Calculated properties

Within PBEsol, intermetallic MgCeSn (I4/mmm, #139) is found to have a mean atomic volume of 26.3 Å^3/atom. Within HSE12, Nb2CSi (P63/mmc, #194) is found to have a mean atomic volume of 13.6 Å^3/atom. K4GaBr5 (potassium gallium bromide) (I4, #79) was studied in r2SCAN, where its mean atomic volume equals 35.3 Å^3/atom. AlGaTe3 (Cc) (-1% biaxial strain in the (100) plane) was studied in HSE12s, where its mean atomic volume equals 31.8 Å^3/atom. intermetallic TaWPt6 (P-6m2, #187) was studied in HSE06, where its mean atomic volume equals 15.3 Å^3/atom. Ca6Sn2O (calcium tin oxide) (Fm-3m, #225) was studied in HSE06, where its mean atomic volume equals 26.6 Å^3/atom. Ag2ZnSiS4 (Pc) was studied in PET-OMAD-S (machine-learned potential), where its mean atomic volume equals 20.2 Å^3/atom. In the lab, NaInAs2O7 (C2/c) shows a volume of 13.10 Å³/atom (293 K, diffraction). NaInAs2O7 (C2) was studied in mBEEF, where its mean atomic volume equals 13.5 Å^3/atom. KCN (Pnma) was studied in r2SCAN, where its mean atomic volume equals 39.4 Å^3/atom. In the lab, unstrained La2O3 (Ia-3) shows a volume of 18.62 Å³/atom (diffraction). Within PBEsol, A-type La2O3 (-3% uniaxial strain along [11-20]) is found to have a mean atomic volume of 15.9 Å^3/atom. Within PBEsol, Sr2LaTaO6 (strontium lanthanum tantalum oxide) (R-3, #148) is found to have a mean atomic volume of 15.0 Å^3/atom. Within r2SCAN+D3(BJ)-ATM, Hf4VS6Se4 (P3m1, #156) is found to have a mean atomic volume of 22.8 Å^3/atom. Within PET-MAD-S 1.6 (machine-learned potential), Hg3ZnSe4 (I-42m) is found to have a mean atomic volume of 27.8 Å^3/atom. Within r2SCAN+SOC, CsPSSe2 (Immm, #71) is found to have a mean atomic volume of 34.0 Å^3/atom. Within r2SCAN, Fe2NiZnC (P4/mmm) is found to have a mean atomic volume of 10.9 Å^3/atom. Within PBEsol, Mn2N (P63/mmc) (at 2 GPa) is found to have a mean atomic volume of 8.4 Å^3/atom. intermetallic AgAl7 (C2/m, #12) was studied in r2SCAN, where its mean atomic volume equals 16.2 Å^3/atom. Within PBEsol, Cu2ZnCdV2O8 (C2/m, #12) (+1.5% biaxial strain in the (001) plane) is found to have a mean atomic volume of 11.7 Å^3/atom. Sc2LaBiO6 (Cc) was studied in MACE-MPA-0 (machine-learned potential), where its mean atomic volume equals 14.2 Å^3/atom. Within PBEsol, intermetallic Pd2Ni (I4/mmm, #139) is found to have a mean atomic volume of 13.3 Å^3/atom. Cd2HgS2Te (I-4m2, #119) was studied in HSE06, where its mean atomic volume equals 28.7 Å^3/atom. Within PBEsol, InAlSb2 (indium aluminum antimonide) (P-4m2, #115) (at 2 GPa) is found to have a mean atomic volume of 30.5 Å^3/atom. In the lab, Si3N4 (P63/m) at ambient pressure shows a volume of 10.40 Å³/atom (295 K, diffraction). Within GFN1-xTB (tight binding), β-Si3N4 (P63/m) (at 3 GPa) is found to have a mean atomic volume of 11.2 Å^3/atom. Within rVV10, HfTi3S3Se5 (Pm, #6) is found to have a mean atomic volume of 22.3 Å^3/atom.